{"compound": "Pt3CaSrO8", "space_group": "#160", "system": "-2.4% axial strain along [11-20] at fixed cross-section", "method": "HSE06@PBE", "calculated minimum direct energy gap [eV]": 2.732}
{"compound": "NaCl-type magnesium telluride", "system": "uniaxial strain ε = +1% along [111]", "method": "PBEsol+D3(BJ)", "calculated minimum direct energy gap [eV]": 2.233, "measured": "unstrained MgTe (F-43m): band gap 3.67 eV (2 K)"}
{"compound": "rutile-type calcium bromide", "space_group": "#136", "system": "uniaxial strain ε = +2% along [110]", "method": "HSE06@PBE", "calculated minimum direct energy gap [eV]": 5.787}
{"compound": "ordered Si0.5Ge0.5O2", "space_group": "#109", "method": "PBEsol+D3(BJ)", "calculated minimum direct energy gap [eV]": 3.016}
{"compound": "rock-salt potassium chloride", "method": "GW (G0W0 from PBE)", "calculated minimum direct energy gap [eV]": 7.899, "measured": "band gap 8.69 eV (ambient conditions)"}
{"compound": "ordered PbHf0.5Ti0.5O3", "space_group": "#160", "method": "HSE06", "remark": "doubtful: the step to a band edge, which was taken from another method's bands, may not hold here", "calculated minimum direct energy gap [eV]": 4.311}
{"compound": "ordered MoSe0.5S1.5", "space_group": "#156", "system": "-0.8% (0001) biaxial strain", "method": "HSE06@PBE", "calculated minimum direct energy gap [eV]": 1.866}
{"compound": "SnHfO4", "space_group": "#11", "method": "HSE06@PBE", "calculated minimum direct energy gap [eV]": 3.976}
{"compound": "LiTaO3 (lithium tantalate)", "space_group": "#127", "method": "PBE", "calculated minimum direct energy gap [eV]": 2.810, "measured": "LiTaO3 (R3c): smallest direct gap 4.9 eV (298 K)"}
{"compound": "ordered Mg0.5Zn0.5O", "space_group": "#156", "method": "HSE06", "calculated minimum direct energy gap [eV]": 3.076, "measured": "Mg0.5Zn0.5O (alloy, P63mc): band gap 4.5 eV (film)"}
{"compound": "Hf3SrBa2O9", "space_group": "#123", "method": "HSE06", "calculated minimum direct energy gap [eV]": 5.411}
{"compound": "Pb2ZrTiO6", "space_group": "R3m", "method": "HSE06", "calculated minimum direct energy gap [eV]": 4.235}
{"compound": "ordered Sc0.5Al0.5N", "space_group": "#123", "method": "GW (G0W0 from LDA)", "calculated minimum direct energy gap [eV]": 1.728}
{"compound": "Ruddlesden-Popper Sr2TiO4", "space_group": "I4/mmm", "system": "at 8 GPa", "method": "GW (G0W0 from PBE)", "calculated minimum direct energy gap [eV]": 4.062}
{"compound": "GaAlN2", "space_group": "P3m1", "system": "-1% biaxial strain in the (0001) plane", "method": "HSE06@PBE", "calculated minimum direct energy gap [eV]": 4.259}
{"compound": "AlB5As6", "space_group": "Pm", "system": "+3% biaxial strain in the (100) plane", "method": "GFN1-xTB (tight binding)", "calculated minimum direct energy gap [eV]": 0.407}